Lu4O3S3 (space group Cm) by r²SCAN+D3(BJ) -> calculated smallest direct gap 2.329 eV
InScN2 (space group P3m1), pressure: 12 GPa by hybrid DFT (HSE06) -> calculated smallest direct gap 2.197 eV
delafossite CuInO2 (space group R-3m) by DFT (PBE) -> calculated smallest direct gap 0.589 eV
anti-Ruddlesden–Popper Ba4As2O (space group I4/mmm), +0.8% biaxial strain in the (100) plane by HSE06@PBE -> calculated smallest direct gap 1.264 eV
Zn3Al2S6 (space group R3) by HSE06@PBE -> calculated smallest direct gap 3.719 eV
PbTiO2S (space group Amm2), pressure: 4 GPa by HSE03 -> calculated smallest direct gap 1.677 eV
TiGeO4 (space group Cmmm) by hybrid DFT (HSE06) -> calculated smallest direct gap 2.843 eV
MgZn3S4 (space group P3m1), +3% biaxial strain parallel to (0001) by HSEsol -> calculated smallest direct gap 3.246 eV [experiment: Zn0.75Mg0.25S (alloy, P63mc): band gap = 3.95 eV (film, 300 K, optical transmission)]
In2GaAl3Sb3As3 (space group Cm) by SCAN (remark: doubtful: the gap is so narrow that the bands may be crossed or inverted) -> calculated smallest direct gap 0.061 eV
Cs2InScH6 (space group Fm-3m), on the lattice of Cs2InAlH6 by DFT (PBEsol) -> calculated smallest direct gap 0.455 eV
Mg3Cd3S5Se (space group P3m1), applied [1-100]–[11-20] shear of +2.25% by HSE06@PBE -> calculated smallest direct gap 2.490 eV
CSiO4 (space group I41md), uniaxial strain ∥ [110]: -1.2% by DFT (r2SCAN) -> calculated smallest direct gap 5.898 eV
HgCdTe2 (space group R3m) by DFT (r2SCAN) -> calculated smallest direct gap 0.152 eV
MgPb3O4 (space group I4mm), +0.75% biaxial strain in the (001) plane by DFT-LDA -> calculated smallest direct gap 2.069 eV
GaAlAs2 (space group P3m1) by GW (G0W0@PBE) -> calculated smallest direct gap 1.306 eV
Pb2ZnSSe2 (space group I-4m2) by DFT (PBE) -> calculated smallest direct gap 1.019 eV
cubic ZnTe, -3% biaxial strain parallel to (110) by GW (G0W0@PBE) -> calculated smallest direct gap 1.977 eV [experiment: unstrained ZnTe (F-43m): band gap = 2.2 eV (approximate)]
InBPSb (space group R3m) by HSE06@PBE -> calculated smallest direct gap 1.324 eV
HfZr3O8 (space group Pmm2), +3% biaxial strain in the (010) plane, other dimensions held by HSE06@PBE -> calculated smallest direct gap 6.118 eV
ScTaO4 (space group P-4m2), on the lattice of LuTaO4 by GW (G0W0@PBE) -> calculated smallest direct gap 4.312 eV
zinc-blende AlP (space group F-43m) by hybrid DFT (HSE06) -> calculated smallest direct gap 4.050 eV [experiment: smallest direct gap = 3.62 eV (zincblende, 300 K, excitonic gap, photoluminescence)]
LuOF (space group R-3m) by DFT (PBEsol) -> calculated smallest direct gap 5.003 eV
BAs (space group Fmm2) by hybrid DFT (HSE06) -> calculated smallest direct gap 1.042 eV [experiment: BAs (zinc blende, F-43m): smallest direct gap = 4.12 eV (300 K, spectroscopic ellipsometry)]
Ga2AlAs2Sb (space group P3m1) by PBE0+D3(BJ)-ATM -> calculated smallest direct gap 1.286 eV
Cd4SeSTe2 (space group Pm) by hybrid DFT (HSE06) -> calculated smallest direct gap 0.706 eV
AlBAs2 (space group R3m), uniaxial strain ∥ [0001]: +3% by DFT (r2SCAN) -> calculated smallest direct gap 0.828 eV
InGa3O6 (space group Cm), uniaxial strain ∥ [100]: -2% by HSE06@PBE -> calculated smallest direct gap 3.372 eV [experiment: In0.5Ga1.5O3 (alloy, monoclinic beta-Ga2O3 type (dominant), C2/m): band gap = 4.55 eV (film)]
hexagonal diamond Si (space group P63/mmc), +1.6% uniaxial strain along [0001] by hybrid DFT (HSE06) -> calculated smallest direct gap 1.876 eV [experiment: unstrained Si (Fd-3m): smallest direct gap = 3.4 eV (298 K, at Γ)]
InGa2As3 (space group I-4m2) by hybrid DFT (HSE06) -> calculated smallest direct gap 0.903 eV
Ca2AuN (space group Fm-3m), at 2.5 GPa by WC -> calculated smallest direct gap 0.577 eV
Ru4Ge3Si (space group R3), -1.5% biaxial strain parallel to (0001) by GW (G0W0@PBE) (remark: doubtful: the step to a band edge, which was taken from another method's bands, may not hold here) -> calculated smallest direct gap 0.330 eV
ZrS2 (space group Fm-3m) by MS2 -> calculated smallest direct gap 0.207 eV